Computed values

MACE-MPA-0 (machine-learned potential) predicts that molybdenum mononitride (MoN) in P6_3/mmc (uniaxially strained by -0.5% along [0001]) (remark: without LO-TO splitting) has a highest phonon wavenumber at q = 0 (without LO–TO splitting) of 627 1/cm.
As measured, BeSe (F-43m) has a highest zone-centre phonon of 501 cm⁻¹ (film, Raman scattering). SOGGA11 gives zinc-blende beryllium selenide (under 5 GPa pressure) (remark: without LO-TO splitting) a highest phonon wavenumber at q = 0 (without LO–TO splitting) of 550 1/cm.
HSE predicts that In2AlBN4 in Amm2 (remark: without LO-TO splitting) has a highest phonon wavenumber at q = 0 (without LO–TO splitting) of 800 1/cm.
PET-OMAD-S (machine-learned potential) predicts that Y2C3N6 in C2/m (-1.5% isotropic strain within the (001) plane) (remark: without LO-TO splitting) has a highest phonon wavenumber at q = 0 (without LO–TO splitting) of 2098 1/cm.
HSE gives NiGaO3 in P6_3/mmc (remark: without LO-TO splitting) a highest phonon wavenumber at q = 0 (without LO–TO splitting) of 724 1/cm.
r²SCAN gives PdCo8 in I4/mmm (remark: without LO-TO splitting) a highest phonon wavenumber at q = 0 (without LO–TO splitting) of 273 1/cm.
GGA-PBEsol predicts that CaPdTe in F-43m (remark: without LO-TO splitting) has a highest phonon wavenumber at q = 0 (without LO–TO splitting) of 195 1/cm.
r²SCAN gives Ti3PtN in Pm-3m (remark: doubtful; without LO-TO splitting) a highest phonon wavenumber at q = 0 (without LO–TO splitting) of 669 1/cm.
r²SCAN gives LiSi2As3 in Imm2 (constrained to the LiSi2P3 lattice) (remark: without LO-TO splitting) a highest phonon wavenumber at q = 0 (without LO–TO splitting) of 515 1/cm.
r²SCAN predicts that Li2SiSe3 in Imm2 (remark: without LO-TO splitting) has a highest phonon wavenumber at q = 0 (without LO–TO splitting) of 482 1/cm.
HSE gives Hf2Ti2O in P4/mmm (remark: without LO-TO splitting) a highest phonon wavenumber at q = 0 (without LO–TO splitting) of 479 1/cm.
EAM (force field) gives MgPd5 in Cmmm (+1.2% isotropic strain within the (001) plane) (remark: without LO-TO splitting) a highest phonon wavenumber at q = 0 (without LO–TO splitting) of 345 1/cm.
GGA-PBEsol predicts that Ba2CdH6 in Fm-3m (on the lattice of Ba2MgH6) (remark: without LO-TO splitting) has a highest phonon wavenumber at q = 0 (without LO–TO splitting) of 1198 1/cm.
r²SCAN predicts that InGaAl3As5 in R3m (remark: without LO-TO splitting) has a highest phonon wavenumber at q = 0 (without LO–TO splitting) of 384 1/cm.
GGA-PBEsol gives TiV3In2C2 in P3m1 (remark: without LO-TO splitting) a highest phonon wavenumber at q = 0 (without LO–TO splitting) of 690 1/cm.
GGA-PBEsol gives Sc4SiSe3 in I4/mmm (uniaxially strained by +2% along [100], zero transverse strain) (remark: without LO-TO splitting) a highest phonon wavenumber at q = 0 (without LO–TO splitting) of 359 1/cm.
PET-OMat-S (machine-learned potential) gives Sc2Ni2Ga in Immm (remark: without LO-TO splitting) a highest phonon wavenumber at q = 0 (without LO–TO splitting) of 267 1/cm.
PET-OMat-S (machine-learned potential) gives ZrTa2Rh9 in P-3m1 (+2% uniaxial strain along [11-20]) (remark: without LO-TO splitting) a highest phonon wavenumber at q = 0 (without LO–TO splitting) of 233 1/cm.
PET-MAD-S 1.6 (machine-learned potential) gives Cs3F2Cl in P-3m1 (remark: without LO-TO splitting) a highest phonon wavenumber at q = 0 (without LO–TO splitting) of 205 1/cm.
EAM (force field) predicts that cubic titanium trialuminide (ε_biax = +1% in the (001) plane, all other strains zero) (remark: without LO-TO splitting) has a highest phonon wavenumber at q = 0 (without LO–TO splitting) of 375 1/cm.
PET-OMAD-S (machine-learned potential) predicts that MgCd3S4 in R3m (remark: without LO-TO splitting) has a highest phonon wavenumber at q = 0 (without LO–TO splitting) of 361 1/cm.
r²SCAN predicts that MgZn4SeTe4 in Imm2 (uniaxially strained by +2.4% along [001]) (remark: without LO-TO splitting) has a highest phonon wavenumber at q = 0 (without LO–TO splitting) of 304 1/cm.
r²SCAN gives Ca2Ta2O7 in Fd-3m (-4.5% uniaxial strain along [111]) (remark: without LO-TO splitting) a highest phonon wavenumber at q = 0 (without LO–TO splitting) of 975 1/cm.
MEAM (force field) predicts that CsCl-type TiCo (remark: without LO-TO splitting) has a highest phonon wavenumber at q = 0 (without LO–TO splitting) of 307 1/cm.
GGA-PBEsol predicts that NbCoSi2 in P4/nmm (remark: without LO-TO splitting) has a highest phonon wavenumber at q = 0 (without LO–TO splitting) of 427 1/cm.
GGA-PBEsol gives In2GaAlP4 in Pmm2 (remark: without LO-TO splitting) a highest phonon wavenumber at q = 0 (without LO–TO splitting) of 422 1/cm.
GGA-PBEsol gives Pd2CuSn in I4/mmm (remark: without LO-TO splitting) a highest phonon wavenumber at q = 0 (without LO–TO splitting) of 199 1/cm.
MACE-MPA-0 (machine-learned potential) gives AlIn3Ge2S2 in C2 (remark: without LO-TO splitting) a highest phonon wavenumber at q = 0 (without LO–TO splitting) of 319 1/cm.
r²SCAN gives TiAuZnSi in Pmmm (remark: without LO-TO splitting) a highest phonon wavenumber at q = 0 (without LO–TO splitting) of 326 1/cm.
HSE12s gives CaLu2AlO in P4/mmm (remark: without LO-TO splitting) a highest phonon wavenumber at q = 0 (without LO–TO splitting) of 414 1/cm.
LDA gives BaAu2 in P6/mmm (constrained to the BaCu2 lattice) (remark: without LO-TO splitting) a highest phonon wavenumber at q = 0 (without LO–TO splitting) of 256 1/cm.
GGA-PBEsol gives LiTaRuGe in F-43m (remark: without LO-TO splitting) a highest phonon wavenumber at q = 0 (without LO–TO splitting) of 443 1/cm.